Calculated properties

r2SCAN+rVV10 gives RbLuZnSe3 (space group Cmcm, #63) a volume of 27 Å³/atom.
DFT (r2SCAN) predicts that CoGe4 (space group I4/mmm, #139) has a mean Bader charge (Co) of -0.22 e and a mean Bader charge (Ge) of 0.05 e.
DFT (r2SCAN) predicts that K5AsS4Cl2 (space group Amm2, #38) has a r2SCAN gap without the coupling of 2.49 eV.
r2SCAN+U+rVV10 gives C4H14N2O10Te2V2 (space group P-1, #2) a mean Bader charge (N) of -1.16 e, a mean Bader charge (H) of 0.24 e, a mean Bader charge (V) of 2.27 e, a mean Bader charge (C) of 0.17 e, a mean Bader charge (O) of -1.11 e and a mean Bader charge (Te) of 2.45 e.
DFT (r2SCAN) predicts that LaTaN2S (space group P4mm, #99) has a field gradient Vzz (S) of 4.55 ×10²¹ V/m², a field gradient's asymmetry (S) of 0.00, a quadrupole coupling size (S) of 7.63 MHz and a highest NQR line (S) of 3.82 MHz.
r2SCAN+rVV10 predicts that PdSnS4 (space group C2/m, #12) has a hole density of states mass of 1.1 m_e, an effective density of valence states at 300 K of 2.9e+19 per cm³ and a distance to the next valence band of 0.56 eV.
DFT (r2SCAN) gives MnAu3Zn2 (space group P4/mmm, #123) an electrons per atom (filled shells, Mn 3d) of 5.5, a band centre from the Fermi level (filled shells, Mn 3d) of -3.46 eV, an electrons per atom (filled shells, Au 5d) of 9.8, a band centre from the Fermi level (filled shells, Au 5d) of -5.13 eV, an electrons per atom (filled shells, Zn 3d) of 10 and a band centre from the Fermi level (filled shells, Zn 3d) of -7.90 eV.
DFT (r2SCAN) gives HfPt5Au2 (space group I4/mmm, #139) a states at the Fermi level of 0.58 per eV per atom.
DFT (r2SCAN) gives Ca3Ir2C (space group C2/c, #15) an interband ε2 (0.5 eV) of 52, an interband ε2 (0.75 eV) of 18, an interband ε2 (1 eV) of 13, an interband ε2 (1.25 eV) of 11, an interband ε2 (1.5 eV) of 9.6 and an interband ε2 (2 eV) of 9.1.
DFT (r2SCAN) predicts that RbAu4In2 (space group I4/mcm) has a theoretical band gap with spin-orbit coupling of 0.00 eV.
DFT (r2SCAN) predicts that Hf2TiRh9 (space group P4/mmm) (remark: metallic, and in good metals electrons carry most of the heat) has a bulk over shear modulus of 1.91, a longitudinal sound speed of 5.74 km/s, a transverse sound speed of 3.19 km/s, a mean sound speed of 3.55 km/s, a Debye temperature of 432 K and a minimum lattice thermal conductivity of 1.1 W/(m K).
DFT (r2SCAN) predicts that YBeF5 (space group C2/c, #15) has a theoretical band gap of 8.4 eV.
r2SCAN+rVV10 gives Ce6BiS12 (space group R-3, #148) a sizes of spin moments (with spin-orbit coupling, Ce) of 0.56 μB and a net spin moment (with spin-orbit coupling) of 2.92 μB per formula unit.
r2SCAN+rVV10 gives La8AsP3Te4 (space group R-3m, #166) a resistivity times mean free path along worst axis of 38.6 ×10⁻¹⁶ Ω m².
r2SCAN+rVV10 gives La(NO3)3 (space group P21/c) an electron mass within layers of 3.8 m_e, an electron density of states mass of 3.6 m_e, an effective density of conduction states at 300 K of 1.7e+20 per cm³, a distance to the next conduction band of 0.03 eV, a hole mass of 14 m_e and a hole mass within layers of 12 m_e.
hybrid DFT (HSE06) predicts that DySbI6 (space group C2, #5) (remark: 4f levels left out) has a theoretical band gap of 3.0 eV.
r2SCAN+rVV10 shifted to the HSE06 gap predicts that Ta3SIBr6 (space group P3m1, #156) has a refractive index at long wavelengths of 2.61, an electronic permittivity of 6.79, a refractive index at 589 nm of 2.49, a birefringence at long wavelengths of 0.328, a birefringence at 589 nm of 0.567 and an onset of direct absorption at 1 per μm of 1.58 eV.
DFT (r2SCAN) predicts that Mn2Zn (space group I4/mmm, #139) has a shear modulus of 50.0 GPa, a Young's modulus of 125 GPa, a Poisson ratio of 0.25, a density of 6.80 g/cm³, a hydrostatic bulk modulus of 80.1 GPa and a universal anisotropy index of 5.3.
DFT (r2SCAN) gives BaTi2F11 (space group Ima2) a nearest neighbours (Ti–F) of 1.83 Å, a nearest neighbours (F–F) of 1.91 Å and a nearest neighbours (Ba–F) of 2.64 Å.
r2SCAN+rVV10 predicts that Cs2Mg3SiAs4 (space group C222) has an elastic constant (C11) of 72.9 GPa, an elastic constant (C12) of 14.3 GPa, an elastic constant (C13) of 15.3 GPa, an elastic constant (C22) of 38.2 GPa, an elastic constant (C23) of 13.2 GPa and an elastic constant (C33) of 71.4 GPa.
r2SCAN+U predicts that FrNiInF6 (space group Imma, #74) has a Neel temperature of 16 K, a mean field temperature of 53 K, a Curie Weiss temperature of -53 K, a magnon bandwidth of 14 meV, a fastest magnon speed of 7.6 km/s and a slowest magnon speed of 1.8 km/s.
r2SCAN+rVV10 gives CuSeO3 (space group C2/m) a magnetic moment of 0.0 μB/atom. As measured, CuSeO3 (Pnma) has a saturation moment per atom of 0.14 μB (powder, magnetometry).
DFT (r2SCAN) predicts that Al2CTe (space group I-42d, #122) has a gap slope with pressure of -15.1 meV/GPa, a theoretical gap slope with log volume of 1.46 eV, a theoretical least direct gap slope with log volume of 1.46 eV and a hydrostatic bulk modulus of 96.1 GPa.
r2SCAN+U gives TlNpO(PO4) (space group C2/c) an other spins edge below the valence band top of 1.01 eV and an other spins edge above the conduction band bottom of 0.77 eV.
DFT (r2SCAN) predicts that Sc2Fe2C3 (space group C2/m, #12) has a states at the Fermi level of 0.24 per eV per atom.
r2SCAN+rVV10 gives LiAg2AsSe4 (space group I-4, #82) an electrons per atom (filled shells, Ag 4d) of 9.8, a band centre from the valence band top (filled shells, Ag 4d) of -3.30 eV, an electrons per atom (filled shells, As 4s) of 1.5, a band centre from the valence band top (filled shells, As 4s) of -12.58 eV, an electrons per atom (filled shells, As 4p) of 2.8 and an electrons per atom (filled shells, Se 4p) of 4.7.
DFT (r2SCAN) gives BaHgP2O7 (space group P-1) an energy above hull of 0.0 meV/atom, a cohesive energy of 5.03 eV/atom, a density of 5.53 g/cm³ and a formation energy with spin-orbit coupling of -2.372 eV/atom.
DFT (r2SCAN) predicts that Ba2YCu3O7 (space group Pmmm, #47) has an interband ε2 (3 eV) of 2.8 and an interband ε2 (5 eV) of 1.9.
r2SCAN+U shifted to the HSE06 gap predicts that Li6CoCl8 (space group Fm-3m) has an onset of direct absorption at 10 per μm of 5.89 eV, a direct absorption at 589 nm of 0.00 per μm and an efficiency of an ideal solar cell 0.5 μm thick by direct absorption of 0.0 %.
DFT (r2SCAN) gives YRu2B2 (space group I4/mmm) an electrons per atom (filled shells, Y 4d) of 1.7, a band centre from the Fermi level (filled shells, Y 4d) of -2.77 eV, an electrons per atom (filled shells, Ru 4d) of 7.3, a band centre from the Fermi level (filled shells, Ru 4d) of -2.95 eV, an electrons per atom (filled shells, B 2p) of 2.3 and a band centre from the Fermi level (filled shells, B 2p) of -3.60 eV.
DFT (r2SCAN) gives Sc12Ni6Cu (space group Im-3, #204) an electrons outside the atoms per formula unit of 0.93.
DFT (r2SCAN) gives Fe2NiPt (space group P4/mmm, #123) a magnetic moment of 1.8 μB/atom.